| Compound | Symmetry | System | Functional | Result | expt. |
|---|---|---|---|---|---|
| CsLiBrCl | Cmcm | - | the RPA on the volume (on PBEsol's orbitals) | volume by the RPA 31.01 Å³ per atom | - |
| TiSBr | F-43m | - | rev-vdW-DF2 | volume 21.6 Å³ per atom | - |
| Ba2VWO6 | Fm-3m | - | r2SCAN+rVV10 | magnetisation 0.00 T | - |
| Y3RuI3 | P21/m | - | r2SCAN+rVV10 | energy of formation -1.14 eV per atom | - |
| EuRhSi | P4/nmm | - | r²SCAN | largest atomic moment 6.85 μB; magnetisation 0.00 T; size of the spin polarisation at Fermi level 0.0 %; lead of parallel spins over the best other order -1 meV per magnetic atom | - |
| Gd3BiO3 | C2/m | - | r²SCAN | energy of formation -2.96 eV per atom | - |
| Ca2EuSbN | P4/mmm | - | r²SCAN | volume 23.7 Å³ per atom | - |
| NiSi3P4 | P-43m | - | PBE | volume 17.7 Å³ per atom | NiSi3P4 (I-42m): volume = 17.22 Å³/atom (diffraction) |
| NaHg2InTe4 | I-42m | - | r2SCAN+rVV10 | density 6.03 g/cm³; energy above competing phases 36 meV/atom; cohesive energy 2.32 eV/atom | - |
| NiCo2FeSe4 | I-42m | - | r²SCAN | energy of formation -0.27 eV per atom | - |
| KInSe2 | R-3m | start: r²SCAN | G0W0 from r2SCAN | least direct gap by G0W0 from r2SCAN 2.54 eV; excess of the least direct gap over the band gap by G0W0 from r2SCAN 0.18 eV | KInSe2 (C2/c): band gap = 2.71 eV (film, UV/visible spectroscopy) |
| RbNaNi2F6 | P4mm | - | r2SCAN+U | net moment 0.00 μB per atom | - |
| BaGa2SnSe6 | P1 | - | r2SCAN+rVV10 | volume 27.7 Å³ per atom | - |
| CsAgCl4 | C2/c | - | r2SCAN+rVV10 | density 3.62 g/cm³; cohesive energy 2.69 eV/atom | - |
| dilithium manganese silicate (Li2MnSiO4) | Pmn21 | - | r²SCAN | density 3.20 g/cm³; energy above competing phases -24 meV/atom; cohesive energy 5.35 eV/atom | - |
| Na3TcO5 | R-3m | - | r²SCAN | calculated band gap 0.21 eV | - |
| Rb2LiLuF6 | P63mc | - | HSE06 | energy of formation -3.44 eV per atom | - |
| KNaMgTe2 | Pbcm | - | PBE | net moment 0.00 μB per atom | - |
| BeHPO4·H2O | Cc | - | r²SCAN | volume 9.1 Å³ per atom | - |
| Tl2HfCl6 | Fm-3m | - | r²SCAN | bulk modulus 18 GPa | - |
| Th3P4-type U3As4 | - | - | r²SCAN | energy of formation -1.08 eV per atom | formation enthalpy = -720 kJ/mol (298 K) |
| Mn2SeS | P-6m2 | transition: Néel | r2SCAN+rVV10 fit to orders | mean-field Néel temperature by the fit to orders 726 K; Curie-Weiss temperature by the fit to orders -1107 K; magnon bandwidth by the fit to orders 82 meV; magnon speed by the fit to orders 37.8 km/s | - |
| VW4S8Cl2 | P-3m1 | - | r2SCAN+rVV10 | volume 18.4 Å³ per atom | - |
| AgAu | I41/amd | - | r²SCAN | net moment 0.00 μB per atom | - |
| lanarkite-type Pb2O(SeO4) | - | - | r²SCAN | net moment 0.00 μB per atom | - |
| magnesium chloride hydroxide (Mg(OH)Cl) | P63mc | - | rev-vdW-DF2 | volume 12.8 Å³ per atom | - |
| Co2MnS4 | Fd-3m | - | r²SCAN | calculated band gap 1.00 eV | - |
| LaCuSi | P63/mmc | - | PBE | net moment 0.00 μB per atom | - |
| chromium orthoniobate (CrNbO4) | Cmmm | start: r²SCAN | spin-polarised G0W0 from r2SCAN | margin from the conduction edge up to the lowest empty d level by G0W0 from r2SCAN 0.00 eV | - |
| Ti3MnPt2Si3 | Amm2 | - | r²SCAN | density 8.56 g/cm³; energy above competing phases 18 meV/atom; cohesive energy 5.65 eV/atom; states at Fermi level 0.52 per eV per atom | - |
| Cs5Cr2Nb3S10 | P-6m2 | - | r2SCAN+rVV10 | density 5.08 g/cm³; energy above competing phases 100 meV/atom; cohesive energy 4.40 eV/atom; states at Fermi level 0.02 per eV per atom | - |
| trilead tetraoxide (Pb3O4) | C2/m | - | r²SCAN | net moment 0.00 μB per atom | - |